compound & symmetry & system & functional & remark & work function φ [eV] & lab value \\
\hline
Au7Zn2Ga2 & Imm2 & (010) surface, 18.5 Å film & r2SCAN+SOC & - & 4.76 & - \\
rock-salt InSe & Fm-3m & (001) surface, 14.5 Å film & r2SCAN+SOC & - & 4.26 & InSe (R3m): work function = 4.5 eV ((001) face, XPS secondary-electron cutoff) \\
Pt3Cu4 & R3m & (11-20) surface, 6.7 Å film & r2SCAN+D3(BJ) & - & 4.68 & - \\
Mg4ZrZn5(110) & #123 & 6.8 Å thick & GGA-PBEsol & - & 3.98 & - \\
BaMg2Au & - & (001) film, about 13 Å thick (on the ordered crystal's own axes), with Li for the outermost Mg & GGA-PBEsol & - & 2.80 & - \\
Zr2AuGe2 & P4/mbm & (100) surface, 3.4 Å film & HISS & - & 4.84 & - \\
Co2Ni3(10-11) & #166 & 8.4 Å thick & GGA-PBEsol & - & 4.76 & - \\
YCuSb2 & P4/nmm & (100) surface, 8.5 Å film & HSE06 hybrid DFT & - & 4.17 & - \\
RuRhCoAl(11-20) & #156 & 5.4 Å thick & r2SCAN meta-GGA & - & 4.32 & - \\
CoNi3Cu2(110) & #99 & 5.2 Å thick & r2SCAN meta-GGA & - & 4.66 & - \\
MnNiCu2(100) & #119 & 5.4 Å thick & r2SCAN meta-GGA & - & 4.43 & - \\
ZrPt4Pd & Cmcm & (010) surface, 17.8 Å film & GGA-PBEsol & - & 4.78 & - \\
BiIn3Te6 & - & neutral indium vacancy defect (Vac_In) (5-fold site) in a sheet, supercell of 40 atoms & r2SCAN meta-GGA & doubtful: the cells may differ in a second way, such as a distortion that only some of them made, so their differences needn't come from the stated change & 4.24 & - \\
TaRh2(001) & #62 & 8.2 Å thick & r2SCAN+SOC & - & 4.22 & - \\
RhAs & - & slab cut parallel to the (100) plane, thickness of about 11 Å, with substitution of the outermost As by P & r2SCAN meta-GGA & - & 5.22 & - \\
AgAl3 & P4/nmm & (100) surface, 10.1 Å film & HSE06 hybrid DFT & - & 4.17 & - \\
TaNbMo2(010) & #35 & 4.6 Å thick & rev-vdW-DF2 & - & 4.76 & - \\
Ta3W2Ru(110) & #123 & 9.0 Å thick & HSE06 hybrid DFT & - & 4.75 & - \\
MnNi5(10-10) & #189 & 3.7 Å thick & GGA-PBEsol & - & 4.58 & - \\
InCrO2 & R-3m & (11-20) surface, 9.0 Å film & DFT-LDA & - & 4.07 & - \\
HfZr2Rh2NiAl3(010) & #38 & 12.1 Å thick & GGA-PBEsol & - & 3.91 & - \\
TaNb2W2Mo & - & slab cut parallel to the (100) plane, with a thickness of about 10 Å, orientation given in the ordered crystal's own axes & HSE06 hybrid DFT & - & 3.79 & - \\
VNiGa(11-20) & #194 & 8.2 Å thick & rMS-RPBEl & - & 4.77 & - \\
SnAs & P63/mmc & (10-10) surface, 10.3 Å film & r2SCAN meta-GGA & - & 4.88 & - \\
Bi3Sb2Te2(100) & #12 & 14.4 Å thick & r2SCAN meta-GGA & - & 4.00 & - \\
Zr3Ga3Al & - & slab cut parallel to the (100) plane, with a thickness of about 10 Å, orientation given in the ordered crystal's own axes & vdW-DF2 & - & 4.05 & - \\
WMnNi2(100) & #139 & 3.5 Å thick & r2SCAN meta-GGA & - & 4.56 & - \\
Y3CuZn2 & P4/mmm & (110) surface, 9.8 Å film & r2SCAN+SOC & - & 3.44 & - \\
ScPtIn2(001) & #63 & 7.6 Å thick & r2SCAN+SOC & - & 4.01 & - \\
FeRh2Al8 & - & slab cut parallel to the (001) plane, approximately 11 Å thick, indexed in the ordered unit cell, with In on the outermost Al sites & HSE06 hybrid DFT & doubtful & 4.44 & - \\
Co2PdNi(100) & #119 & 7.3 Å thick & HSE06 hybrid DFT & doubtful: the cells may be in different spin or electronic states, so their differences needn't come from the stated change & 4.27 & - \\
Ta4Mo & - & slab cut parallel to the (001) plane, film thickness ~8 Å, {100}-oriented with respect to the parent cubic axes, V in place of the outermost Ta & DFT-LDA & - & 3.78 & - \\